Computed values

Task: estimate the r2SCAN result for Zr2In2N (space group P-3m1).
Answer: density 7.59 g/cm³, energy above competing phases 125 meV/atom, cohesive energy 5.09 eV/atom and states at Fermi level 0.58 per eV per atom

Q: What does r2SCAN+rVV10 give for triclinic Hg₃Cd₈ReTe₁₂ (space group P1)?
A: The formation energy is -0.24 eV per atom.

Q: What does r2SCAN+rVV10 give for orthorhombic Te₂SO₇ (space group Pmn2₁)?
A: The formation energy is -1.27 eV per atom.

Q: What does r2SCAN give for hexagonal HfRh₆SiP₃ (space group P-6)?
A: The formation energy is -0.92 eV per atom.

Task: estimate the the RPA on formation and cohesion (on r2SCAN's orbitals) result for hexagonal LaPt₅ (space group P6/mmm).
Answer: formation energy by the RPA -0.75 eV per atom

Q: What does r2SCAN give for the (001) surface plane of tetragonal ReGaGe (space group P4/nmm)?
A: The work function is 4.59 eV.

Q: What does r2SCAN+U give for the (010) surface plane of monoclinic Sr₁₅CaCo₈Nb₈O₄₈ (space group Cm) (no spin)?
A: The surface energy is 1.78 J/m².

Task: estimate the r2SCAN result for the (110) surface of TaIr2Zn (space group I4/mmm).
Answer: surface energy 2.81 J/m²

Task: estimate the r2SCAN result for the (102) surface of Ta4GeB (space group P4/mcc) (remark: on (102), O next to Ta, H to Ge and Ta).
Answer: barrier to splitting adsorbed H2O in r2SCAN 0.34 eV and transition-state energy for splitting H2O in r2SCAN -0.885 eV

Task: estimate the r2SCAN result for tetragonal CeGa₂Al₂ (space group I4/mmm).
Answer: formation energy -0.51 eV per atom

Task: estimate the r2SCAN+rVV10 result for (NO2)8Au(AsF6)7F6 (space group P-1).
Answer: volume 12.1 Å³ per atom

Q: What does r2SCAN give for the (01-11) surface plane of trigonal BaCu₄S₄ (space group P-3m1)?
A: The work function is 3.82 eV.

Task: estimate the r2SCAN+rVV10 result for rhombohedral Cd₂In₂Se₅ (space group R3m).
Answer: magnetic moment 0.00 μB per atom

Task: estimate the r2SCAN result for an isolated Be impurity in WC-type NbN (space group P-6m2).
Answer: heat of solution of Be on N's site 4.07 eV, heat of solution of Be on N's site at saturation 4.66 eV and change of volume by one atom of Be on N's site 4.8 Å³

Task: estimate the r2SCAN result for orthorhombic MnFe₅Al₄ (space group Pmmm).
Answer: formation energy -0.17 eV per atom

Task: estimate the r2SCAN+rVV10 result for Cd5Te4S (space group Imm2).
Answer: formation energy -0.55 eV per atom

Q: What does LDA give for the (10-11) surface of ScWSi (space group P-62m)?
A: The surface energy is 2.31 J/m².

Q: What does r2SCAN give for tetragonal KSnTe₂ (space group I4/mcm)?
A: The volume is 35.3 Å³ per atom.

Task: estimate the r2SCAN+rVV10 result for orthorhombic Ti₆Ge₅ (space group Ibam).
Answer: formation energy -0.74 eV per atom
As measured, it has a formation enthalpy of -771.1 kJ/mol (powder, 298 K, Knudsen effusion mass spectrometry).

Task: estimate the r2SCAN result for the (013) surface of NbNiSi (space group Pnma) (no spin).
Answer: surface energy 2.59 J/m²

Q: What does r2SCAN+rVV10 give for zinc blende BP?
A: The volume is 11.6 Å³ per atom.
Measurements on it find a volume of 11.68 Å³/atom (diffraction).

Task: estimate the r2SCAN result for the (110) surface plane of tetragonal CaZn₁₁ (space group I4₁/amd).
Answer: surface energy 1.07 J/m²

Q: What does r2SCAN give for orthorhombic Co₂RuSi₂ (space group Pmma) (remark: the magnetic order is undecided)?
A: The magnetic moment is 0.36 μB per atom.

Task: estimate the r2SCAN result for rhombohedral Li₃Ni₂In₃ (space group R3m).
Answer: bulk modulus 73 GPa